First-principles data

Q: What does PET-OMat-S (machine-learned potential) give for Ti3NbNi2 (space group #123)?
A: The volume is 14.9 Å³/atom.

Task: estimate the r2SCAN+D3(BJ) result for C16H8F6O6S2 (space group #2) (pressurized to 1 GPa).
Answer: volume 10.4 Å³/atom
When C16H8F6O6S2 (P-1) at ambient pressure is measured, the volume is 11.34 Å³/atom (100 K, diffraction).

Q: What does r²SCAN give for hanawaltite (Hg7O3Cl2) (-2% biaxial strain parallel to (001))?
A: The volume is 22.7 Å³/atom.
As measured, unstrained Hg7O3Cl2 (Pbcm) has a volume of 22.02 Å³/atom (diffraction).

Q: What does r²SCAN give for Ti3Co2PdSi3 (space group #38)?
A: The volume is 13.4 Å³/atom.

Q: What does HISS give for Al2TaN3O (space group #71)?
A: The volume is 11.8 Å³/atom.

Task: estimate the PBEsol result for Cu2ZnTiS2Se2 (space group #40).
Answer: volume 19.7 Å³/atom

Task: estimate the PET-MAD-S 1.6 (machine-learned potential) result for AgCuZnSiTe4 (space group #82).
Answer: volume 28.3 Å³/atom

Task: estimate the PBE+U result for Cs2CuVO4 (space group #36).
Answer: volume 21.1 Å³/atom

Task: estimate the PBEsol result for RuNiCo6 (space group #25).
Answer: volume 10.7 Å³/atom

Q: What does PET-OMat-S (machine-learned potential) give for Na2AgAuTe2 (space group #40)?
A: The volume is 27.6 Å³/atom.

Q: What does rev-vdW-DF2 give for CrGe2F6 (space group #2)?
A: The volume is 16.1 Å³/atom.

Task: estimate the r²SCAN result for Ni4CuIn (space group #216).
Answer: volume 12.3 Å³/atom

Q: What does PET-OMAD-S (machine-learned potential) give for Na2SnBrI3 (space group #107) (pressurized to 1.5 GPa)?
A: The volume is 38.1 Å³/atom.

Task: estimate the PBEsol result for CdHg4SeTe4 (space group #44).
Answer: volume 33.2 Å³/atom

Task: estimate the r2SCAN+SOC result for HfTaW2Si4 (space group #47).
Answer: volume 15.3 Å³/atom

Q: What does SevenNet-0 (machine-learned potential) give for MgAl2ZrO6 (space group #164)?
A: The volume is 10.9 Å³/atom.

Q: What does PET-OMat-S (machine-learned potential) give for FeNi5 (space group #123)?
A: The volume is 10.9 Å³/atom.

Q: What does BEEF-vdW give for Ga2TeS (space group #164) (-0.8% [1-100] uniaxial strain)?
A: The volume is 28.5 Å³/atom.

Q: What does r2SCAN+rVV10 give for Pb3Cd2S5 (space group #160)?
A: The volume is 26.4 Å³/atom.

Task: estimate the PET-OMat-S (machine-learned potential) result for TaNbAs2 (space group #44) (+2.4% biaxial strain parallel to (001)).
Answer: volume 18.2 Å³/atom

Task: estimate the PBEsol result for BaP (space group P-6m2).
Answer: volume 32.2 Å³/atom

Task: estimate the LDA result for C12H16Cl4N2O6Pt (space group #2) (pressurized to 2 GPa).
Answer: volume 9.0 Å³/atom
As measured, C12H16Cl4N2O6Pt (P-1) at ambient pressure has a volume of 11.36 Å³/atom (173 K, diffraction).

Task: estimate the GFN1-xTB (tight binding) result for AlGa4NP4 (space group P1) (-1.6% biaxial strain in the (001) plane).
Answer: volume 19.7 Å³/atom

Task: estimate the SevenNet-0 (machine-learned potential) result for V3C2 (space group #63).
Answer: volume 9.8 Å³/atom

Task: estimate the GFN1-xTB (tight binding) result for Pb5HgSe3Te3 (space group P3m1).
Answer: volume 27.5 Å³/atom

Task: estimate the r²SCAN result for Nb2Os (space group #164).
Answer: volume 16.4 Å³/atom

Task: estimate the PBEsol result for GeSc2Te4 (space group #119).
Answer: volume 27.9 Å³/atom

Q: What does r²SCAN give for PtPdSb4 (space group P4/mmm)?
A: The volume is 23.9 Å³/atom.

Q: What does r²SCAN give for ZrTiPd2Si2 (space group #160)?
A: The volume is 17.7 Å³/atom.

Q: What does PET-MAD-S 1.6 (machine-learned potential) give for MoCo2Ti (space group #139) (pressurized to 10 GPa)?
A: The volume is 12.2 Å³/atom.

Q: What does r²SCAN give for V2WRe2 (space group #166)?
A: The volume is 14.3 Å³/atom.

Task: estimate the PET-OMat-S (machine-learned potential) result for Ta2MoAl8Ni (space group #156).
Answer: volume 15.2 Å³/atom